{"formula": "Rb3NdAc2O6", "sg": "C2/m", "xc": "r2SCAN", "energy of formation [eV per atom]": -2.76}
{"formula": "Zr6CoSb2", "sg": "P-62m", "xc": "r2SCAN", "resistivity times mean free path along worst axis [×10⁻¹⁶ Ω m²]": 49.2}
{"formula": "Bi3Te2Se", "sg": "P-3m1", "xc": "r2SCAN+rVV10", "band centre from the Fermi level (filled shells, Te 5p) [eV]": -2.95, "electrons per atom (filled shells, Se 4p)": 4.5, "band centre from the Fermi level (filled shells, Se 4p) [eV]": -3.29}
{"formula": "CePdAs", "sg": "P63/mmc", "xc": "r2SCAN", "colour CIELAB (L*)": 74, "colour CIELAB (a*)": 3, "colour CIELAB (b*)": 8, "colour CIELAB (C*)": 9}
{"formula": "Hf4PtCu", "sg": "Cmmm", "xc": "r2SCAN", "elastic constant (C44) [GPa]": 74.0, "elastic constant (C55) [GPa]": 74.3, "elastic constant (C66) [GPa]": 74.5}
{"formula": "CaIr2ZnSi", "sg": "P4/nmm", "xc": "r2SCAN", "energy of formation [eV per atom]": -0.79}
{"formula": "ZnV2O6", "sg": "P-31m", "xc": "r2SCAN", "shear modulus [GPa]": 71.7, "Young's modulus [GPa]": 188, "Poisson ratio": 0.31, "density [g/cm³]": 4.87, "hydrostatic bulk modulus [GPa]": 156, "universal anisotropy index": 0.77, "observed": "ZnV2O6 (C2): density 4350 kg/m³, or 4.35 g/cm³; ZnV2O6 (monoclinic ambient phase, C2/m): bulk modulus 129 GPa (300 K, high-pressure synchrotron powder XRD)"}
{"formula": "Sr2CaCl6", "sg": "P42/mnm", "xc": "r2SCAN+rVV10", "distance to the next valence band [eV]": 0.00}